Computed values

Co$_2$NbNi (space group P4/mmm, #123) was studied in PET-OMat-S (machine-learned potential), where its stiffness matrix element C44 equals 136.9 GPa, its VRH Poisson's ratio equals 0.273, its longitudinal acoustic velocity (polycrystalline average) equals 6.175 km/s, its transverse sound velocity v$_t$ of the polycrystalline aggregate equals 3.450 km/s and its Debye temperature (elastic) equals 496.8 K. Within PBEsol, GeNb$_2$P$_7$Ta$_2$ (space group P1, #1) is found to have a computed bandgap energy of 0.00 eV. Within MACE-MPA-0+D3(BJ) (machine-learned potential), C4H9NS3 (space group P212121) (remark: doubtful: it relaxed to a cell whose proportions differ from the given one's by over 8%) is found to have an E$_{form}$ of -0.23 eV atom⁻¹. CrN$_3$VZr (space group P3m1, #156) was studied in PBEsol+DMFT, where its largest screened d-shell local moment in the paramagnetic phase equals 2.388 μ_B and its largest unscreened (instantaneous) d-shell local moment equals 2.741 μ_B. FeMn (space group Pm$\bar{3}$m, #221) was studied in PET-OMat-S (machine-learned potential), where its average volume per atom equals 11.1 Å³/atom. N$_3$PSi$_2$ (space group P2$_1$, #4) (cell parameters taken from Ge$_2$PN$_3$) was studied in r2SCAN, where its reciprocal of the direction-averaged inverse hole effective mass equals 0.750 mₑ and its median of the energy distribution of optical transitions equals 5.899 eV. In experiments on unstrained Si (phase not stated), the hole mass is 0.16 m_e (smallest effective mass). Si (space group C2/m, #12) (biaxial ε$_∥$ = +3.6%, (010) plane) was studied in rSCAN, where its reciprocal of the direction-averaged inverse hole effective mass equals 0.256 mₑ. C$_2$N$_4$O$_4$S$_3$ (space group C2/c, #15) was studied in GW (G0W0@r2SCAN), where its computed minimum direct band gap equals 3.987 eV. Al$_6$In$_2$Mn (space group P$\bar{6}$2c, #190) was studied in r2SCAN, where its average volume per atom equals 18.0 Å³/atom. Within MACE-MPA-0 (machine-learned potential), AlCo$_6$Ge$_5$ (space group Cmmm, #65) is found to have an average volume per atom of 11.8 Å³/atom. Within r2SCAN, C$_7$H$_5$N$_3$S$_6$ (space group P$\bar{1}$, #2) (remark: doubtful: it includes the strain energy of another functional's geometry) is found to have an E$_{form}$ of 0.22 eV atom⁻¹. AlCo$_3$Nb$_2$ (space group P4/mmm, #123) was studied in LDA, where its DOS within ~0.2 eV of E$_F$ equals 0.895 states/eV per atom. Within r2SCAN+D3(BJ), C$_{10}$H$_4$N$_2$S$_2$ (space group P2$_1$/c, #14) (biaxial ε$_∥$ = +1%, (010) plane) is found to have a computed bandgap energy of 2.01 eV. When RbUO3Cl (P21/m) is measured, the volume is 20.88 Å³/atom (296 K, diffraction). RbUO3Cl (space group P21/m) was studied in r2SCAN+SOC, where its average volume per atom equals 21.2 Å³/atom. Within PET-OMat-S (machine-learned potential), Al$_2$S$_5$SeZn$_3$ (space group R3, #146) (biaxial ε$_∥$ = +1%, (0001) plane) is found to have a strain energy per atom of 1.324 meV/atom and a mean in-plane stress σ$_∥$ (positive = tensile) of 1.016 GPa. KCN5O2 (space group P21/c) was studied in vdW-DF3-opt1, where its computed minimum direct band gap equals 2.743 eV. Experiment gives AlF3 (R-3c) a band gap of 11.0 eV (approximate value). Within mBJ, alpha-AlF$_3$ is found to have a computed minimum direct band gap of 11.40 eV. C$_{10}$H$_{14}$MgN$_4$O$_8$ (space group P$\bar{1}$, #2) (+1.5% (001) biaxial strain, out-of-plane dimension fixed) was studied in CAM-B3LYP, where its computed minimum direct band gap equals 8.107 eV. AsLa$_2$N (space group P4/mmm, #123) was studied in PBEsol+D3(BJ), where its average volume per atom equals 23.1 Å³/atom. Within rVV10, C₉H₈BrNS (space group P1̄) (remark: doubtful) is found to have a reciprocal of the direction-averaged inverse hole effective mass of 2.823 mₑ. Within PBEsol, Ag$_4$In$_3$Ni (space group P2/m, #10) (biaxial ε$_∥$ = +3%, (100) plane) is found to have a DOS within ~0.2 eV of E$_F$ of 0.347 states/eV per atom, a strain energy per atom of 11.43 meV/atom and a mean in-plane stress σ$_∥$ (positive = tensile) of 3.259 GPa. BeZn2Se2Te (space group P3m1) (+2.25% biaxial strain in the (10-10) plane, other dimensions held) was studied in GLLB-SC, where its effective mass of electrons equals 0.14 mₑ. Within r2SCAN+rVV10, Ga4Se3S (space group P3m1) is found to have a computed bandgap energy of 1.50 eV. When unstrained Nb2O6Sn (C2/c) is measured, the volume is 12.87 Å³/atom (diffraction). Nb$_2$O$_6$Sn (space group C2/c, #15) (uniaxial strain ε = -1.2% along [100]) was studied in PET-MAD-S 1.6 (machine-learned potential), where its average volume per atom equals 13.0 Å³/atom.